* VHf2NbC4 (P-1): r2SCAN+SOC density of states within about 0.4 eV of the Fermi energy 0.373 states/eV per atom
* MgIrZn (I4mm), (110) facet, 4.4 Å thin film: GGA-PBEsol γ_surf 1.47 J/m2
* Hf2NbTi2C5 (R-3m), Ag_Ti defect, on 1 of 8 sublattice sites: r²SCAN lattice parameter a 3.193 Å, lattice parameter c 38.88 Å, mean dopant–neighbour distance over the 6 closest atoms 2.321 Å, per-atom volume change ΔV/V0 1.165 %
* La2PAs (R-3m), (11-20) surface, 6.4 Å film: HSE computed energy band gap 0.00 eV
* Ti8Ni2CuAg (I4/mmm): MACE-MPA-0 (machine-learned potential) bulk elastic modulus 133 GPa
* VWPd4 (P4/mmm): PET-OMAD-S (machine-learned potential) V/N 14.4 Å³/atom
* Sr3Pd7Si2 (C2/m), As_Si defect, on 1 of 6 sublattice sites: HSE density of states within about 0.4 eV of the Fermi energy 0.302 states/eV per atom
* In5Al3As8 (Pm), V_In⁰ defect (site 2 of 5), calculated in a cell of 32 atoms: r²SCAN (remark: doubtful) total spin moment ms of the cell 0.953 μB
* SrAgAl2Si (Imm2), (010) facet, 4.4 Å thin film: r²SCAN γ_surf 0.92 J/m2
* CaLa4Y (P4/mmm): PET-MAD-S 1.6 (machine-learned potential) Voigt–Reuss–Hill shear modulus 7.67 GPa, E_VRH 20.68 GPa, single-crystal elastic constant C11 43.87 GPa, single-crystal elastic constant C12 9.68 GPa, single-crystal elastic constant C13 20.71 GPa, single-crystal elastic constant C33 22.16 GPa
* Pb2SeTe (R3m), (11-20) facet, 4.3 Å thin film: HSE computed minimum vertical band gap 1.724 eV [observed: bulk PbSe0.5Te0.5 (alloy, Fm-3m): band gap = 0.3 eV (300 K, optical gap)]
* Pt3NiCuAl3 (R3), Pt_Ni⁰ defect, 32-atom cell, chemical potentials of the pure elements: GGA-PBEsol E_form -0.77 eV